Crystal & Space group & Case & Functional & Cell volume per atom [Å³/atom] & lab value \\
\hline
Sr2SnZrO6 & P4/mmm & - & CHGNet 0.3.0+D3(BJ) (machine-learned potential) & 14.1 & - \\
ordered MgSn$_{0.5}$Ge$_{0.5}$O$_{3}$ & R3 & -0.5% equibiaxial strain in (0001) & MACE-MPA-0 (machine-learned potential) & 10.8 & - \\
ordered Mg$_{0.2}$Zn$_{0.8}$O & R3m & at a pressure of 20 GPa & DFT-PBE & 11.0 & - \\
brownmillerite Ba$_{2}$In$_{2}$O$_{5}$ & - & uniaxially strained by -1.5% along [100] & PET-MAD-S 1.6 (machine-learned potential) & 17.0 & unstrained Ba2In2O5 (Ima2): volume = 16.97 Å³/atom (diffraction) \\
YScAl$_{2}$N$_{4}$ & Pmm2 & -2.25% equibiaxial strain in (100) & PET-OMAD-S (machine-learned potential) & 10.3 & - \\
ordered In$_{0.5}$Al$_{0.5}$P$_{0.5}$As$_{0.5}$ & Pmm2 & - & DFT-r2SCAN & 24.2 & - \\
GeBi$_{2}$S$_{2}$Te$_{2}$ & I$\bar{4}$m2 & - & DFT-PBE & 28.6 & - \\
Nb & - & at a pressure of 9 GPa & MACE-MPA-0 (machine-learned potential) & 17.4 & Nb (Im-3m) at ambient pressure: volume = 17.98 Å³/atom (diffraction) \\
MnZn & Pm$\bar{3}$m & -1% equibiaxial strain in (110) & WC & 12.5 & unstrained MnZn (Pm-3m): volume = 14.47 Å³/atom (diffraction) \\
InPb$_{3}$ & Fm$\bar{3}$m & - & DFT-PBE & 31.1 & - \\
Ni$_{3}$Cu$_{3}$Sn$_{2}$ & R$\bar{3}$m & at a pressure of 5 GPa & DFT-PBE & 13.3 & - \\
ordered Hf$_{0.5}$Ti$_{0.5}$O$_{2}$ & Pc & uniaxially strained by -1% along [100] & DFT-PBE & 11.0 & - \\
Y$_{2}$GeSnO$_{7}$ & Cm & - & DFT-PBE & 15.3 & - \\
AlCNi$_{3}$ & Pm$\bar{3}$m & -1.5% equibiaxial strain in (001) & DFT-PBE & 10.5 & - \\
ordered Sc$_{0.5}$In$_{0.5}$N & R$\bar{3}$m & at a pressure of 4 GPa & DFT-PBEsol & 11.8 & - \\
FeCoB$_{2}$ & Pmn2$_{1}$ & -1.5% equibiaxial strain in (010) & DFT-PBEsol & 7.6 & - \\